Simulation summary

| Formula | Space group | System | Method | Remark | Result | experiment |
|---|---|---|---|---|---|---|
| tetragonal Ag2BrI | P4mm, tetragonal | - | MACE-MPA-0+D3(BJ) (machine-learned potential) | - | volume per atom 28.1 Å3/atom | - |
| rhombohedral magnesium germanium nitride | R3m, rhombohedral | neutral N vacancy (next to 3 Ge and 1 Mg), 28-site supercell | r2SCAN | - | mean outward displacement of first-shell atoms from the defect site -0.002 Å; maximum atomic displacement in the host lattice 0.054 Å | - |
| monoclinic disilver carbonate | - | - | SevenNet-0 (machine-learned potential) | - | formation energy per atom -0.80 eV/atom | formation enthalpy = -505.8 kJ/mol (powder, 298 K, standard thermochemical value) |
| GaTaO4 | I41/amd | (110) surface, 4.5 Å film | PBEsol | - | surface energy σ 0.96 J m-2 | - |
| tetragonal actinium oxybromide | P4/nmm, tetragonal | - | PBEsol | - | ω_max(Γ) of the simulation cell 474.9 cm^-1 | - |
| alpha-ditantalum carbide | P-3m1, trigonal | - | SevenNet-0 (machine-learned potential) | - | formation energy per atom -0.63 eV/atom | formation enthalpy = -48.5 kcal/mol (298 K) |
| trigonal GeSi (11-20) surface | P-3m1, trigonal | 11.9 Å film with H-terminated surfaces | HSEsol | - | calculated lowest direct bandgap 1.671 eV | - |
| rutile (titanium(IV) oxide) | - | - | r2SCAN | - | calculated energy band gap 2.20 eV | band gap = 3.0 eV (rutile, direct) |
| orthorhombic CuHf2LiSe5 | Cmcm, orthorhombic | nanosheet, 1 layer thick | HSE06 | - | CBM depth below vacuum 4.01 eV | - |
| tetragonal LaP2Ru2 | I4/mmm, tetragonal | - | LDA | - | density of states within about 0.2 eV of the Fermi energy 0.503 states/eV per atom | - |
| Zn3SO2 | Cmc21 | - | PBE+D2 | doubtful: it includes the strain energy of another functional's geometry | formation energy per atom -1.25 eV/atom | - |
| tetragonal Ba4HfO12Sn2Zr | I4/mmm, tetragonal | - | PBE0 | - | calculated energy band gap 4.17 eV | - |